Crystal	Space group	System	Method	Result	lab value
Mg$_{2}$HfTa$_{3}$N$_{6}$	P6$_{3}$/mcm, no. 193	(11-22) surface	r2SCAN meta-GGA	specific surface energy 2.4 J/m^2	-
ordered GaAs$_{0.875}$P$_{0.125}$	F-43m, no. 216	-	an optimally tuned hybrid with spin-orbit coupling	calculated band gap E$_{g}$ 1.5 eV	-
AuCu3-type GdSn$_{3}$	-	-	r2SCAN meta-GGA	cell volume per atom 26 Å^3/atom	volume 25.46 Å³/atom (diffraction)
tetragonal perovskite strontium hafnate	-	-	DD-r²SCANH with spin-orbit coupling	calculated band gap E$_{g}$ 6.8 eV	SrHfO3 (cubic perovskite, Pm-3m): band gap 6.1 eV